At the DFT (LDA) level, a (100)-oriented surface of E-phase TiNiSi (12.3 Å slab) (remark: doubtful: it includes the strain energy of another functional's geometry) shows an E_surf of 3.03 J/m².
At the DFT-PBEsol level, a neutral Se-site vacancy (V_Se) (site 3 of 4) in a sheet of BiSb₃Se₄Te₂ (20 atoms per supercell) shows a thickness between the outermost atoms of 7.113 angstrom, a mean outward relaxation of the nearest neighbours around the defect of -0.058 angstrom and a maximum atomic displacement in the host lattice of 0.144 angstrom.
According to DFT-PBE, a neutral Lu-site vacancy (V_Lu) in LuNi₄Sn (F-43m, No. 216) (24 atoms per supercell) has a mean outward relaxation of the nearest neighbours around the defect of -0.083 angstrom and a maximum atomic displacement in the host lattice of 0.507 angstrom.
According to LDA (VWN), a sheet of ZnI2 (P42/nmc) (1 layer) has a calculated energy band gap of 2.61 eV. Experimentally, bulk ZnI2 (I41/acd) has a band gap of 4.75 eV.
At the SevenNet-l3i5 (machine-learned potential) level, Hf₄TeS₃O₂₀ (Pm, No. 6) shows a formation energy from the elements of -2.17 eV atom⁻¹.
According to PBE+D3(BJ), a sheet of Fe2AsCl (P4mm) (3 layers) has a net magnetic moment μ of 1.18 Bohr magnetons per atom.
According to DFT-PBE, a (100)-oriented surface of LuNi₂B₂C (I4/mmm, No. 139) (6.9 Å slab) has an electronic DOS in a window of about ±0.2 eV centered on the Fermi energy of 0.501 states/eV per atom.
According to PBE+D3, the neutral In self-interstitial (Inᵢ) in In₂PAs (P-4m2, No. 115) (32 atoms per supercell, pure elements as reference) (remark: doubtful: it includes the strain energy of another functional's geometry) has an E_form of 2.80 eV.
At the DFT-PBEsol level, a (100)-oriented surface of TiTaGeSi₃ (C2, No. 5) (4.2 Å slab) shows a vacuum work function of 4.41 eV.
According to DFT-PBE, a (100)-oriented surface of Al₅As₂Sb₃ (I-4m2, No. 119) (8.5 Å slab) has a CBM depth below vacuum of 4.18 eV.
At the DFT (r2SCAN) level, Nb substituting for Hf in FeB-type HfSi (Pnma) (6.25% Nb) shows a lattice parameter along the a axis of 6.852 angstrom, a cell length b of 3.762 angstrom, a cell length c of 5.217 angstrom, a mean dopant-site bond length (CN = 7) of 2.716 angstrom and a per-atom volume change ΔV/V_0 of -0.662 %.
According to PBEsol+D3, a two-dimensional structure of SnSSe (C2/m, No. 12) (3 monolayers) (remark: doubtful) has a conduction-band effective mass of 0.33 m_e.
According to DFT (LDA), a (11-20)-oriented surface of NaCrS₂ (P-3m1, No. 164) (3.5 Å slab) has a net magnetic moment μ of 0.75 Bohr magnetons per atom.
According to rev-vdW-DF2, the (100) surface of NbAs (I41md) (5.2 Å film) has a vacuum work function of 4.73 eV.
At the BLYP level, BaCaSi4 (C2221) (remark: doubtful: it includes the strain energy of another functional's geometry) shows a formation energy from the elements of -0.24 eV atom⁻¹.
According to PET-OMat-S (machine-learned potential), Au₂Cu₅ (C2/m, No. 12) has an atomic volume of 13.7 Å^3/atom.
According to DFT-PBE, WC-type MoN has an atomic volume of 10.2 Å^3/atom. Experimentally, MoN (P63mc) has a volume of 10.01 Å³/atom (diffraction).
At the DFT (LDA) level, a Zn-on-Al substitution (Zn_Al) in alpha-RbAlF₄ (P4/mbm, No. 127) (substituted fraction x = 1/4) shows a substitution energy E_sub of 8.22 eV.
At the HSE06@PBE level, a Mg-on-In substitution (Mg_In) in a sheet of InGaSSe (substituted fraction x = 1/9) (remark: doubtful) shows a CBM depth below vacuum of 5.49 eV.
At the DFT-PBE level, a (11-20)-oriented surface of InGaBi₂ (R-3m, No. 166) (6.4 Å slab) shows a vacuum work function of 3.97 eV.
At the optB88-vdW level, Hf4Zr2TiIrSi8 (Pm) (remark: doubtful: it includes the strain energy of another functional's geometry) shows an E_mix (ref. Hf₄Ti₃IrSi₈ and Hf₄Zr₃IrSi₈, both Pm) of 7.825 meV atom⁻¹.
According to DFT (LDA), Ga substituting for Si (next to 4 Mo, 5 Si and 1 W) in WMo2Si6 (C222) (1 in 24) (remark: doubtful: it includes the strain energy of another functional's geometry) has a substitution energy E_sub of 0.17 eV.
At the DFT-PBEsol level, NbVO5 (Cm) shows a minimum atomic pair distance r_min of 1.590 angstrom.
At the DFT (r2SCAN) level, Sr₂PbAl₃Ge₃H₃ (R3, No. 146) shows an atomic volume of 19.6 Å^3/atom.